At the Tersoff (force field) level, wurtzite Si0.5Ge0.5 (-0.8% (0001) biaxial strain) (remark: without LO-TO splitting) shows a top optical phonon of 455 cm-1. Measurements on Si0.5Ge0.5 (diamond-type random alloy, Fd-3m) find a highest zone-centre phonon of 490 cm⁻¹ (film, 300 K, Raman scattering).

According to DFT (r2SCAN), Pt6GeSi2 (P-6) (-1% uniaxial strain along [0001]) has a density of states within about 0.2 eV of the Fermi level of 0.192 states/eV per atom, an energy relative to the unstrained cell of 0.439 meV/atom and a uniaxial stress, positive in tension of -1.015 GPa.

At the DFT (PBE) level, Nb6As5P (C2) (+2% biaxial strain in the (001) plane) shows an energy relative to the unstrained cell of 15.23 meV/atom and a mean in-plane stress, positive in tension of 6.878 GPa.

At the DFT (PBEsol) level, rhombohedral HfTa2MoC4 (R3m, #160) shows a density of states within about 0.2 eV of the Fermi level of 0.313 states/eV per atom.

According to DFT-LDA, sinoite (disilicon dinitride oxide) has a lattice constant a of 8.887 Å, a lattice constant b of 5.495 Å, a lattice constant c of 4.844 Å, a density of 2.813 g/cm³, a mean distance to the nearest neighbour of 1.662 Å and a shortest distance from Si to its first shell of neighbours of 1.625 Å. Measurements on it find a = 8.843, b = 5.473, c = 4.835 Å (on the paper's own axes) and a density of 2.81 g/cm³ (orthorhombic, theoretical density).

At the rigid-ion Morse (force field) level, cubic Sr7CaTi8O24 (Pm-3m, #221) (-0.5% (111) biaxial strain) shows an energy relative to the unstrained cell of 0.717 meV/atom and a mean in-plane stress, positive in tension of -1.933 GPa.

At the GFN1-xTB (tight binding) level, monoclinic Ti2SnMoS8 (C2/m, #12) shows a bulk modulus of 32 GPa.

At the DFT (PBE) level, tetragonal HfVSe4 (P4/mmm, #123) (remark: doubtful) shows a density of states within about 0.2 eV of the Fermi level of 0.353 states/eV per atom and a spin polarisation near the Fermi level of 44.64 %.

At the rev-vdW-DF2 level, Re2SSe3 (P3m1) (remark: doubtful: it includes the strain energy of another functional's geometry) shows an energy of formation of -0.14 eV/atom.

At the SevenNet-0 (machine-learned potential) level, tetragonal HfZrGeTiO8 (I-4, #82) shows a lowest optical phonon at the zone centre (negative if imaginary) of 134.2 cm⁻¹.

According to DFT (PBE), a nanosheet of BiSbGa2Te6 has a computed band gap of 0.42 eV.

At the DFT-LDA level, gallium arsenide shows a volume of 22.5 Å³/atom. Experiment gives GaAs (F-43m) a volume of 22.59 Å³/atom (diffraction).

At the revPBE level, rock-salt silicon carbide (Fm-3m, #225) (remark: doubtful: it includes the strain energy of another functional's geometry) shows an energy relative to the R3m structure of 757.3 meV/atom.

At the MACE-MPA-0 (machine-learned potential) level, orthorhombic CrMnAs2 (Pmc2_1, #26) shows an energy of formation of -0.25 eV/atom.

At the DFT (PBE) level, L12 Ni3Ge (Pm-3m, #221) shows a Drude plasma energy (mean over directions) of 1.712 eV, a resistivity times mean free path, ρλ (mean over directions) of 26.56 10⁻¹⁶ Ω m², a Poisson's ratio (Hill average) of 0.302, a longitudinal speed of sound in a polycrystal of 5.806 km/s, a transverse speed of sound in a polycrystal of 3.089 km/s and an elastic Debye temperature of 455.8 K.

At the PET-OMAD-S (machine-learned potential) level, trigonal Ga2AlSb3 (P3m1, #156) (-0.8% (0001) biaxial strain) shows a volume of 28.4 Å³/atom.

According to DFT (PBE), orthorhombic Ca3PbF8 (Cmmm, #65) (-1.5% (001) biaxial strain) has a lattice constant a of 7.853 Å, a lattice constant b of 11.16 Å, a lattice constant c of 4.037 Å, a density of 4.501 g/cm³, a mean distance to the nearest neighbour of 2.381 Å and a shortest distance from Pb to its first shell of neighbours of 2.519 Å.

At the DFT (PBE) level, tetragonal LaBiScAlO6 (P4/n, #85) (remark: doubtful: it includes the strain energy of another functional's geometry) shows an energy relative to the I-4 order of 2.843 meV/atom.

According to GW (G0W0 from PBEsol), rhombohedral GaAlO3 (R3c, #161) has a computed smallest direct gap of 6.615 eV. Measurements on GaAlO3 (alloy, R-3c) find a band gap of 6.45 eV (film, XPS energy-loss onset).

According to rev-vdW-DF2, trigonal ordered TiS0.25Se1.75 (P3m1, #156) (at the lattice parameters of Mo4SSe7) has a density of states within about 0.4 eV of the Fermi level of 0.502 states/eV per atom.

At the DFT (PBEsol) level, rhombohedral InGaAl2O6 (R3, #146) (-1.2% (10-10) biaxial strain) shows a computed band gap of 3.32 eV.

At the MACE-MPA-0 (machine-learned potential) level, tetragonal SrPbNb2O6 (P4/mmm, #123) shows a lowest optical phonon at the zone centre (negative if imaginary) of 24.31 cm⁻¹.

According to DFT (PBEsol), Ge2Bi2Te5 (Cm) (-2.4% biaxial strain in the (001) plane, other dimensions held) has a mean distance to the nearest neighbour of 2.859 Å, a shortest distance from Ge to its first shell of neighbours of 2.743 Å and a longest distance from Ge to its first shell of neighbours of 3.213 Å.

According to PET-OMAD-S (machine-learned potential), a sheet of MoS2 (+1.6% biaxial strain in its plane) (remark: without LO-TO splitting) has a top optical phonon of 454 cm-1.